Within r²SCAN, S_N in cubic ZrN (1 in 16) is found to have a lattice parameter a of 4.635 Å, a mean distance between the dopant and its 6 nearest neighbours of 2.495 Å and a relative change in mean atomic volume of 3.096 %.
Within PBEsol, Bi_Te in Cd3ZnSe3Te (P3m1) (1 in 4) is found to have a lattice parameter a of 4.288 Å, a unit cell dimension c of 14.21 Å, a mean distance between the dopant and its 4 nearest neighbours of 2.716 Å and a relative change in mean atomic volume of 0.388 %.
RhAuPb4 (I422) was studied in PBEsol, where its lattice parameter a equals 6.955 Å, its unit cell dimension c equals 5.770 Å, its density equals 13.43 g/cm³, its mean NN distance equals 2.950 Å and its shortest interatomic distance d_min equals 2.885 Å.
W2MoO9 (Cmmm) was studied in PBEsol, where its lattice parameter a equals 7.407 Å, its b-axis lattice constant equals 12.80 Å, its unit cell dimension c equals 3.803 Å, its density equals 5.598 g/cm³, its mean NN distance equals 1.901 Å and its average bond length from W to its 6 closest atoms equals 1.905 Å.
Within PBEsol, S_As in Ga3NPAs (P3m1) (1 in 4) is found to have a lattice parameter a of 3.692 Å, a unit cell dimension c of 9.085 Å, a mean distance between the dopant and its 4 nearest neighbours of 2.394 Å and a relative change in mean atomic volume of -0.170 %.
Within LDA, TaWCo3Cu (R3m) is found to have a lattice parameter a of 4.687 Å and a unit cell dimension c of 11.23 Å.
Zn substituting for In in InGa2PAs2 (P3m1) (1 in 4) was studied in r²SCAN, where its lattice parameter a equals 4.006 Å, its unit cell dimension c equals 9.988 Å, its mean distance between the dopant and its 4 nearest neighbours equals 2.404 Å and its relative change in mean atomic volume equals -2.616 %.
MnFe2Pd3Ni6 (Pm) was studied in PBEsol, where its lattice parameter a equals 5.139 Å, its b-axis lattice constant equals 3.619 Å and its unit cell dimension c equals 8.092 Å.
Within PBEsol, S_N (next to 1 Ga and 3 In) in In2GaN3 (P6_3mc) (1 in 18) is found to have a lattice parameter a of 3.446 Å, a unit cell dimension c of 17.00 Å, a mean distance between the dopant and its 4 nearest neighbours of 2.422 Å and a relative change in mean atomic volume of 3.263 %.
Within LDA, Sb_As in Ga2AsBi (R3m) (1 in 13) is found to have a lattice parameter a of 4.202 Å, a unit cell dimension c of 20.74 Å, a mean distance between the dopant and its 4 nearest neighbours of 2.646 Å and a relative change in mean atomic volume of 0.794 %.
Within PBEsol, S_N (next to 6 Sc) in Sc2InN3 (P-3m1) (1 in 12) is found to have a lattice parameter a of 3.258 Å, a unit cell dimension c of 7.891 Å, a mean distance between the dopant and its 6 nearest neighbours of 2.418 Å and a relative change in mean atomic volume of 4.131 %.
P_As in chalcopyrite MgSiAs2 (I-42d) (1 in 16) was studied in r²SCAN, where its lattice parameter a equals 5.902 Å, its unit cell dimension c equals 10.65 Å, its mean distance between the dopant and its 4 nearest neighbours equals 2.415 Å and its relative change in mean atomic volume equals -0.750 %.
Within LDA, Pb_Sb in Nb3Sb (P4_2/mmc) (under -2.4% of biaxial strain in the (001) plane, 25% Pb) is found to have a lattice parameter a of 5.078 Å, a unit cell dimension c of 5.336 Å, a mean distance between the dopant and its 12 nearest neighbours of 2.910 Å and a relative change in mean atomic volume of 0.858 %.
Within PBE, Hf_Y in MgY2Se4 (Fd-3m) (25% Hf) is found to have a lattice parameter a of 11.54 Å, a mean distance between the dopant and its 6 nearest neighbours of 2.732 Å and a relative change in mean atomic volume of -3.603 %.
Experiment gives CaSi (Cmcm) a = 4.59, b = 10.795, c = 3.91 Å (diffraction, on the paper's own axes) and a density of 2.39 g/cm³ (orthorhombic, 298 K). CrB-type CaSi (Cmcm) was studied in PBEsol, where its lattice parameter a equals 4.481 Å, its b-axis lattice constant equals 10.65 Å, its unit cell dimension c equals 3.867 Å, its density equals 2.453 g/cm³, its mean NN distance equals 2.742 Å and its shortest interatomic distance d_min equals 2.431 Å.
Cd_Ga in GaAlPAs (R3m) (1 in 7) was studied in r²SCAN, where its lattice parameter a equals 3.938 Å, its unit cell dimension c equals 19.52 Å, its mean distance between the dopant and its 4 nearest neighbours equals 2.568 Å and its relative change in mean atomic volume equals 1.397 %.
Ga_Ge (site 1 of 2) in HfSnGe2O8 (I-4) (1 in 8) was studied in PBE, where its lattice parameter a equals 4.877 Å, its unit cell dimension c equals 10.80 Å, its mean distance between the dopant and its 4 nearest neighbours equals 1.888 Å and its relative change in mean atomic volume equals 0.586 %.
Ga substituting for Si (site 4 of 4) in Ir2PtNiSi4 (Pm) (25% Ga) was studied in PBE, where its lattice parameter a equals 5.505 Å, its b-axis lattice constant equals 3.420 Å, its unit cell dimension c equals 6.201 Å, its mean distance between the dopant and its 8 nearest neighbours equals 2.600 Å and its relative change in mean atomic volume equals 2.535 %.
Cd_Mg in ilmenite MgSnO3 (1 in 8) was studied in PBEsol, where its lattice parameter a equals 5.313 Å, its unit cell dimension c equals 14.19 Å, its mean distance between the dopant and its 6 nearest neighbours equals 2.282 Å and its relative change in mean atomic volume equals 1.947 %.
Within PBE+D3(BJ), As_S (site 3 of 3) in HfZrSe3S3 (Pm) (1 in 12) is found to have a lattice parameter a of 5.221 Å, a b-axis lattice constant of 3.613 Å, a unit cell dimension c of 9.140 Å, a mean distance between the dopant and its 4 nearest neighbours of 2.843 Å and a relative change in mean atomic volume of -0.865 %.
Si_As in B3BiAsSb (P3m1) (1 in 4) was studied in PBEsol, where its lattice parameter a equals 3.636 Å, its unit cell dimension c equals 8.963 Å, its mean distance between the dopant and its 4 nearest neighbours equals 2.105 Å and its relative change in mean atomic volume equals -0.710 %.
Within PBE+D3(BJ), P substituting for S (site 1 of 5) in Nb2W2S5Se3 (P3m1) (1 in 15) is found to have a lattice parameter a of 3.271 Å, a unit cell dimension c of 24.52 Å, a mean distance between the dopant and its 3 nearest neighbours of 2.437 Å and a relative change in mean atomic volume of -0.074 %.
Within PBE, TlInP2S7 (C2) is found to have a lattice parameter a of 8.910 Å, a b-axis lattice constant of 10.17 Å and a unit cell dimension c of 6.849 Å.
Na_Mg in ordered Mg0.5Hg0.5Te (R3m) (1 in 7) was studied in r²SCAN, where its lattice parameter a equals 4.636 Å, its unit cell dimension c equals 22.52 Å, its mean distance between the dopant and its 4 nearest neighbours equals 2.967 Å and its relative change in mean atomic volume equals 0.934 %.
Within PBE, KNbO2S (P4mm) is found to have a lattice parameter a of 3.847 Å and a unit cell dimension c of 6.396 Å.
Measurements on CdGa2O4 (Fd-3m) find a = 8.601 Å (diffraction). Within r²SCAN, CdGa2O4 spinel is found to have a lattice parameter a of 8.640 Å.
Within PBEsol, In substituting for Ti in HfTiO4 (Pmc21) (1 in 4) is found to have a lattice parameter a of 3.911 Å, a b-axis lattice constant of 9.324 Å, a unit cell dimension c of 6.316 Å, a mean distance between the dopant and its 5 nearest neighbours of 2.095 Å and a relative change in mean atomic volume of 4.962 %.
Within rev-vdW-DF2, In_Mo in WMoSTe3 (P3m1) (1 in 4) is found to have a lattice parameter a of 3.521 Å, a unit cell dimension c of 13.46 Å, a mean distance between the dopant and its 6 nearest neighbours of 2.787 Å and a relative change in mean atomic volume of 3.453 %.
Within PBE, Au_Pd in ThCr2Si2-type LaPd2As2 (1 in 10) is found to have a lattice parameter a of 4.342 Å, a unit cell dimension c of 10.67 Å, a mean distance between the dopant and its 4 nearest neighbours of 2.657 Å and a relative change in mean atomic volume of 1.100 %.
Within PBEsol, TiIrO4 (Cmmm) is found to have a lattice parameter a of 6.416 Å, a b-axis lattice constant of 6.454 Å, a unit cell dimension c of 3.065 Å, a density of 7.957 g/cm³, a mean NN distance of 1.970 Å and a shortest interatomic distance d_min of 1.968 Å.
Within r²SCAN, Li2Cu2SeTe (P4mm) is found to have a lattice parameter a of 4.025 Å and a unit cell dimension c of 6.478 Å.
Ta2W4CN5 (Cm) was studied in r²SCAN, where its lattice parameter a equals 5.804 Å, its b-axis lattice constant equals 5.750 Å, its unit cell dimension c equals 7.675 Å and its conventional unit cell angle β equals 100.9 °.